According to LDA, Ca5Mg3C16 in Fmmm (remark: doubtful: it includes the strain energy of another functional's geometry) has an energy of mixing ΔE_mix (reference states: MgC₂ and CaC₂, both in space group P42/mnm) of 11.57 meV per atom.

According to PBEsol, hcp Co in P63/mmc has an average DOS within approximately ±0.4 eV of the Fermi level of 1.006 states/eV per atom, a spin polarisation in the vicinity of the Fermi level of -42.12 % and a largest atomic spin magnetic moment of 1.613 Bohr magnetons. Experimentally, Co (P63/mmc) has an ordered moment of 1.71 μB (powder, for Co).

At the HSE06+D3 level, MgSn₃O₄ in C2/m, No. 12 shows an average interlayer spacing of 4.806 angstrom.

At the HSE06 level, reidite (ZrSiO4) in I41/a shows a theoretical width of the largest electronic gap close to E_F of 6.051 eV and a theoretical energy gap between occupied and unoccupied states of 6.051 eV. As measured, ZrSiO4 (amorphous) has a band gap of 6.0 eV.

At the PBEsol level, a neutral Pd vacancy in Ca2Pd3Ag in P63/mmc (36-atom cell, from the pure elements) shows a ΔE_f of 1.86 eV.

At the r²SCAN level, a neutral Ar interstitial in TlAlMo2O8 in P-3m1 (36-atom cell, from the pure elements) shows a ΔE_f of 0.95 eV.

According to r²SCAN, a Bi-for-Te substitution (Bi_{Te}) (site 2 of 2) in CaAl₂Te₄ in Cccm, No. 66 (sublattice concentration 1/16) has an a of 6.795 angstrom, a b of 11.57 angstrom, a cell parameter along the c axis of 11.50 angstrom, a mean dopant-site bond length (CN = 2) of 2.733 angstrom and a volume change per atom of 0.284 %.

At the optB88-vdW level, Sr₃YPd₄ in Cm, No. 8 shows an average DOS within approximately ±0.4 eV of the Fermi level of 0.409 states/eV per atom.

At the r2SCAN+D4+SOC level, ordered Ga₀.₅Al₀.₅As₀.₅Sb₀.₅ in Pmm2, No. 25 (remark: doubtful: it includes the strain energy of another functional's geometry) shows a formation enthalpy of -0.36 eV per atom.

At the r²SCAN level, a Sn-for-Bi substitution (Sn_{Bi}) (8-fold site) in CaCuBi₂ in P4/nmm, No. 129 (sublattice concentration 1/16) shows an a of 4.532 angstrom, a cell parameter along the c axis of 10.00 angstrom, a mean dopant-site bond length (CN = 8) of 3.336 angstrom and a volume change per atom of -0.584 %.

At the LDA level, NaAlPb₂O₆ in R3, No. 146 shows a formation enthalpy of -1.84 eV per atom.

At the r²SCAN level, ScIn₃S₆(010) surface in P2₁/m, No. 11 (3.8-Å-thick slab) shows a surface energy γ of 0.23 J m⁻².

According to LDA, a neutral Se vacancy (site 2 of 5) in Cd8S2Se5Te in Cm (32-atom cell, from the pure elements) (remark: doubtful: it includes the strain energy of another functional's geometry) has a ΔE_f of 3.21 eV.

According to PBEsol, substitutional Gd (Gd_{Ru}) in hexagonal close-packed Ru (sublattice concentration 1/36) has an a of 2.707 angstrom, a cell parameter along the c axis of 4.282 angstrom, a mean dopant-site bond length (CN = 12) of 2.763 angstrom and a volume change per atom of 2.006 %.

At the SevenNet-0 (machine-learned potential) level, neutral interstitial Pb (Pbᵢ) in Ba₃Ti₂PbO₉ in P3̄m1, No. 164 (30-atom supercell, elemental reference states) shows a ΔE_f of 5.04 eV.

According to LDA, a neutral Mo antisite on the S site (Mo_{S}) (next to 1 Re and 2 Ta) in a sheet of TaMoReS₆ (27-atom supercell, elemental reference states) (remark: doubtful: it includes the strain energy of another functional's geometry) has a ΔE_f of 6.29 eV.

At the v2-sregTM level, IrAl₃ in P4₂/mnm, No. 136 shows a theoretical electronic band gap of 0.00 eV.

According to SCAN+rVV10, a Co-for-Al substitution (Co_{Al}) (site 2 of 2) in D022 NbAl₃ in I4/mmm, No. 139 (sublattice concentration 1/27) (remark: doubtful) has a total spin magnetic moment of the cell of 3.194 Bohr magnetons.

At the HSE06 level, a Sb-for-Ge substitution (Sb_{Ge}) in BaMg₂Zn₂Ge₂ in R3̄m, No. 166 (sublattice concentration 1/8) (remark: doubtful) shows an energy of substitution of -0.15 eV.

At the r²SCAN level, Nb₅Ru₃ in Cmmm, No. 65 shows a formation enthalpy of -0.29 eV per atom.

According to MS0, YSeS in P1, No. 1 has an energy of mixing ΔE_mix (reference states: YS₂ and YSe₂, both in space group C2/m) of 24.74 meV per atom.

According to r2SCAN+rVV10, HfCoAl(101̄0) surface in P6̄2m, No. 189 (5.9-Å-thick slab) has a WF of 3.71 eV.

According to HISS+SOC, CdHg₂S₃ in Cmc2₁, No. 36 has a theoretical electronic band gap of 1.43 eV.

At the PBEsol level, a Cd-for-In substitution (Cd_{In}) (12-fold site) in Ag₇Cu₂In₃ in Pm, No. 6 (sublattice concentration 1/9) shows an average DOS within approximately ±0.4 eV of the Fermi level of 0.296 states/eV per atom.

According to mTASK, ordered Rb₀.₅Na₀.₅HgBr₃(112̄0) surface in R3̄, No. 148 (10.7-Å-thick slab) has an EA of 3.26 eV.

According to HSE06, a (110)-oriented slab of TiTaMoIr (roughly 9 Å in thickness, outermost Ir sites occupied by Co) has a WF of 4.54 eV.

According to optB88-vdW, Ta₂CN(112̄0) surface in P6̄m2, No. 187 (7.4-Å-thick slab) has a theoretical electronic band gap of 0.00 eV.

At the r²SCAN level, CoCu₂Al₂(110) surface in I4mm, No. 107 (4.2-Å-thick slab) shows a WF of 4.63 eV.

According to r²SCAN, Pt₃Te₂(0001) surface in R32, No. 155 (10.6-Å-thick slab) has a mean nearest-neighbour distance of 2.661 angstrom, a separation of the film's two opposite outermost atomic planes of 9.141 angstrom and a shortest nearest-neighbor distance of 2.649 angstrom.

According to HISS, V₃Cu(010) surface in Cmmm, No. 65 (9.7-Å-thick slab) (remark: doubtful: it includes the strain energy of another functional's geometry) has a surface energy γ of 2.51 J m⁻².

At the LDA+U level, the (010) surface of Mg5VO6 in C2/m (13.4 Å film) shows a largest atomic spin magnetic moment of 2.676 Bohr magnetons.

According to HSE06, a Ga-for-Pt substitution (Ga_{Pt}) in PtPd₃Al₃Si in R3, No. 146 (sublattice concentration 1/4) has an average DOS within approximately ±0.4 eV of the Fermi level of 0.211 states/eV per atom.